With DFT (PBEsol), we obtain for Rb$_{2}$TlTb$_{3}$S$_{6}$ (C2/m) a volume of 26 Å³/atom.
Calculations on corundum-type V$_{2}$O$_{3}$ with BEEF-vdW yield a volume of 10 Å³/atom. Experiment gives it a volume of 9.88 Å³/atom (diffraction).
Calculations on Sr$_{3}$LiAu$_{2}$Sn$_{3}$ (R32) with DFT (r2SCAN) yield a volume of 27 Å³/atom.
Calculations on Ni$_{2}$H (P$\bar{3}$m1) with DFT (PBEsol) yield a volume of 8 Å³/atom.